Simulation summary

| Formula | Symmetry | Case | Theory | Remark | Result | experimental value |
|---|---|---|---|---|---|---|
| ReCrO4 | Immm | +0.75% uniaxial strain along [001] | DFT-PBE | - | mean density of states in a window of roughly ±0.4 eV centred on EF 0.352 states/eV per atom; largest local magnetic moment (spin contribution) 2.462 μ_B; strain energy per atom 0.525 meV atom⁻¹; applied uniaxial stress (σ > 0 for tension) 2.673 GPa | unstrained ReCrO4 (C2/m): ordered moment 1.91 μB (for Cr, 2 K, neutron powder diffraction) |
| CuInIr4O8 | F-43m | +1.2% uniaxial strain along [110] | DFT-PBE | - | cell volume per atom 12.6 Å3/atom | - |
| titanium dioxide | P42/nmc, no. 137 | - | DFT (LDA) | doubtful | hole effective mass (harmonic mean over directions) 1.117 m_0 | TiO2 (anatase, I41/amd): hole mass 0.8 m_e |
| InGa4AlP6 | Cm | +0.5% biaxial strain in the (100) plane | GFN1-xTB (tight binding) | - | cell volume per atom 22.9 Å3/atom | - |
| MoWO6 | Imma, no. 74 | shear strain of +5.4% between the [010] and [001] directions | DFT-r2SCAN | - | strain energy per atom 6.805 meV atom⁻¹; shear stress 2.906 GPa | - |
| Bi5SbSe2Te7 | P3m1, no. 156 | - | r²SCAN+rVV10 | - | calculated smallest direct gap 0.214 eV | - |
| HfTaW | Imma | - | SevenNet-0 (machine-learned potential) | - | lowest zone-center optical phonon frequency (negative if imaginary) 37.35 cm^-1 | - |
| AlGa2BN4 | P3m1, no. 156 | at 4 GPa | DFT-PBEsol | - | cell volume per atom 9.6 Å3/atom | - |
| Au2Rb2I5Cl | Cm, no. 8 | -2% (100) biaxial strain | DFT-r2SCAN | - | unit cell dimension a 13.54 angstrom; unit-cell parameter b 7.874 angstrom; unit-cell parameter c 8.456 angstrom; density 5.308 g/cc; ⟨dNN⟩ 2.768 angstrom; shortest Cl nearest-neighbour distance 2.347 angstrom | - |
| CoNiTe2 | P-3m1 | -1% uniaxial strain along [0001] | DFT-PBE | without LO-TO splitting | highest Γ-point phonon frequency 217 cm^-1 | - |
| Pt5AlP | P4/mmm | on the lattice of Pt5InP | DFT-PBE | - | ⟨dNN⟩ 2.593 angstrom; average distance from the Al site to its 12 nearest neighbors 2.842 angstrom | - |
| Hg2CdMgTe4 | Pmm2, no. 25 | - | DFT-r2SCAN | - | conduction-band effective mass 0.06 m_0 | - |